DFT results

compound, space group, system, functional, computed energy band gap [eV], lab value
Sc2SnO2, I4/mmm, -, DFT-PBEsol, 0.00, -
Al3PAs2, P3m1, -1% uniaxial strain along [1-100], DFT-HSE06, 1.96, -
orthorhombic ordered Ta0.5Nb0.5As0.5P0.5, Pmm2, (001) in-plane biaxial strain of -1%, DFT-HSE06, 0.00, -
Ba2SrCd2, P-3m1, on the lattice of Ba2SrIn2, DFT-HSE06, 0.00, -
xenotime yttrium(III) phosphate, -, -, revM11, 13.79, band gap 8.1 eV
Li3ClI2, Imm2, +1.5% biaxial strain in the (001) plane, HSE12s, 5.25, -
tetragonal Zn3S2Te, I-4m2, -, rMGGAC, 2.20, -
tetragonal silver indium ditelluride, I-42m, -, GW (G0W0@r2SCAN), 1.86, AgInTe2 (I-42d): band gap 1.03 eV
trigonal BiSbSSe2, P3m1, -, evGW@r2SCAN, 0.71, -
rhombohedral TlHF2, R-3m, -, N12, 4.22, -
orthorhombic Ni2CuAl3, Cmmm, -, r2SCAN+rVV10, 0.00, -
argutite (germanium(IV) oxide), -, (110) in-plane biaxial strain of -1.5%, DFT-HSE06, 4.16, "unstrained GeO2 (rutile, P42/mnm): band gap 4.68 eV"
La3YSb4, Cmmm, -, vdW-DF2, 0.00, -
cubic SrAg5, F-43m, -, MN15-L, 0.00, -
tetragonal NbPtAl2, P4/mmm, uniaxially strained by -1.5% along [001], MN15-L, 0.00, -
LaCu5F8, I-4m2, -, r2SCANh+SOC, 2.23, -
V-phase Sc2AlSi2, -, -, HSEsol, 0.00, -
3R-molybdenum(IV) telluride, R3m, -, DFT-HSE06, 1.25, "MoTe2 (2H, P63/mmc): band gap 1.0 eV"
triclinic Tl2SeSO5, P1, -, r2SCAN+rVV10, 3.14, -
orthorhombic Rb2TlPO4, Imm2, -, DFT (LDA), 3.53, -
orthorhombic ordered TiAuIn0.5Ga1.5, Fmmm, -, DFT-r2SCAN, 0.00, -
B19 MoPt, -, uniaxially strained by -0.5% along [001], LAK, 0.00, -
orthorhombic Hg3MoN4, Pmn21, -, DFT-HSE06, 1.24, -
orthorhombic MgCuPdAu, Pmmm, lattice parameters set to MgPtPdAu values, DFT-HSE06, 0.00, -